DFT results

tetragonal Ru₃Ga (space group #139)
functional: PET-OMat-S (machine-learned potential)
average volume per atom: 14.0 Å^3/atom

hexagonal ordered TiSi₀.₅Ge₀.₅ (space group #187), (0001) biaxial strain, ε = -1.6%
functional: DFT-r2SCAN
remark: doubtful
near-Fermi-level density of states (DOS, window half-width ≈ 0.2 eV): 0.349 states/eV per atom

orthorhombic BaCu₂SnSe₄ (space group #40)
functional: DFT-PBE
average volume per atom: 27.4 Å^3/atom
experiment: volume 26.37 Å³/atom (298 K, diffraction)

rhombohedral YAlO₃ (space group #160)
functional: TPSS
E_f: -3.36 eV/atom
experiment: YAlO3 (perovskite, Pnma): formation enthalpy -1813.4 kJ/mol (298 K)

LaOBiS₂, nanosheet, +2% in-plane biaxial strain
functional: DFT-PBEsol
E_vac − E_CBM: 4.59 eV

tetragonal Ba₂RuTaO₆ (space group #123)
functional: RPBE
near-Fermi-level density of states (DOS, window half-width ≈ 0.2 eV): 0.288 states/eV per atom
spin polarisation of the electronic states near the Fermi level: -38.56 %
maximum local spin moment: 0.759 Bohr magnetons

cubic ZnCuRh₄O₈ (space group #216), (111) biaxial strain, ε = -2.4%
functional: PBE+U
near-Fermi-level density of states (DOS, window half-width ≈ 0.4 eV): 0.384 states/eV per atom
energy relative to the unstrained structure: 9.915 meV atom⁻¹
average in-plane stress (σxx + σyy)/2 (tensile > 0): -5.553 GPa

rhombohedral ordered HgTe₀.₅S₀.₅ (space group #166)
functional: MACE-MPA-0 (machine-learned potential)
E_f: 0.01 eV/atom